Calculated properties

r2SCAN+rVV10 predicts that rhombohedral Rb4MgF6 (space group R-3c, rhombohedral) has a formation energy of -3.21 eV/atom.

r2SCAN+rVV10 gives Ag2ZnSiTe4 (space group I-42m) a formation energy of -0.16 eV/atom.

r2SCAN+U predicts that CrVO4-type ferric orthophosphate has a formation energy of -2.19 eV/atom. In experiments on FePO4 (heterosite, Pnma), the formation enthalpy is -299.6 kcal/mol, or -2.165 eV/atom.

r2SCANh predicts that tetragonal GaMoO4 (space group I41md, tetragonal) has a formation energy of -2.04 eV/atom.

r2SCAN+rVV10 gives cubic Sc4Co7Ge6 (space group Im-3m, cubic) a formation energy of -0.56 eV/atom.

r2SCAN gives perovskite cadmium hafnate a formation energy of -2.77 eV/atom.

r2SCAN predicts that orthorhombic distrontium stannate (space group Pbam, orthorhombic) has a formation energy of -2.61 eV/atom.

r2SCAN predicts that B1 lead monosulfide has a formation energy of -0.67 eV/atom. Measurements on it find a formation enthalpy of -98 kJ/mol, or -0.508 eV per atom (give or take 0.023, at 298 K, by oxide melt solution calorimetry).

r2SCAN+U predicts that trigonal Ga4Cr2O9 (space group P-3c1, trigonal) has a formation energy of -2.22 eV/atom.

r2SCAN gives La4P3Br (space group Cmmm) a formation energy of -1.86 eV/atom.

r2SCAN gives rhombohedral HfZr3C4 (space group R-3m, rhombohedral) a formation energy of -1.02 eV/atom.

HSE06 gives Rb2Tl12Te7 (space group P-6) a formation energy of -0.41 eV/atom.

r2SCAN gives orthorhombic Ti2B3 (space group Cmcm, orthorhombic) a formation energy of -1.03 eV/atom.

r2SCAN predicts that orthorhombic Pd2Se (space group Pnma, orthorhombic) has a formation energy of -0.18 eV/atom.

r2SCAN+rVV10 predicts that monoclinic AgSn2Se3 (space group C2/m, monoclinic) has a formation energy of -0.37 eV/atom.

HSE06 gives monoclinic Y6C2O2N (space group C2/m, monoclinic) a formation energy of -1.66 eV/atom.

r2SCAN+rVV10 predicts that cubic MoCr2 (space group Fd-3m, cubic) has a formation energy of 0.29 eV/atom.

r2SCAN+rVV10 predicts that orthorhombic Bi2TiO5 (space group Cmc21, orthorhombic) has a formation energy of -2.12 eV/atom.

rev-vdW-DF2 predicts that BaRh (space group P63/mmc) has a formation energy of -0.17 eV/atom.

r2SCAN predicts that orthorhombic CeBN (space group Cmcm, orthorhombic) has a formation energy of -1.35 eV/atom.

r2SCAN predicts that hexagonal Fe6Si2B (space group P-62m, hexagonal) has a formation energy of -0.27 eV/atom.

r2SCAN gives monoclinic Ba3Cu4As4 (space group C2/m, monoclinic) a formation energy of -0.76 eV/atom.

r2SCAN gives orthorhombic molybdenum diphosphide (space group Cmc21, orthorhombic) a formation energy of -0.56 eV/atom.

r2SCAN predicts that monoclinic GePo2O6 (space group P21/c, monoclinic) has a formation energy of -1.27 eV/atom.

r2SCAN gives tetragonal Ta4Nb4W (space group I4/mmm, tetragonal) a formation energy of -0.03 eV/atom.

r2SCAN predicts that LiBa3Ir2O9 (space group P63/mmc) has a formation energy of -2.00 eV/atom.

r2SCAN+rVV10 gives Ba2Cd2As3 (space group C2/m) a formation energy of -0.97 eV/atom.

r2SCAN+rVV10 predicts that alpha-cristobalite silicon(IV) oxide has a formation energy of -3.04 eV/atom. As measured, it has a formation enthalpy of -909.5 kJ/mol, or -3.142 eV/atom (α-cristobalite, 298 K).

r2SCAN gives orthorhombic YRu2CP (space group Cmcm, orthorhombic) a formation energy of -0.78 eV/atom.

r2SCAN gives tetragonal YPd12Bi3 (space group P4/mmm, tetragonal) a formation energy of -0.39 eV/atom.

r2SCAN+rVV10 gives orthorhombic SnGeSe2 (space group Pmc21, orthorhombic) a formation energy of -0.34 eV/atom.

r2SCAN predicts that orthorhombic BaBi2O5 (space group Cmcm, orthorhombic) has a formation energy of -1.58 eV/atom.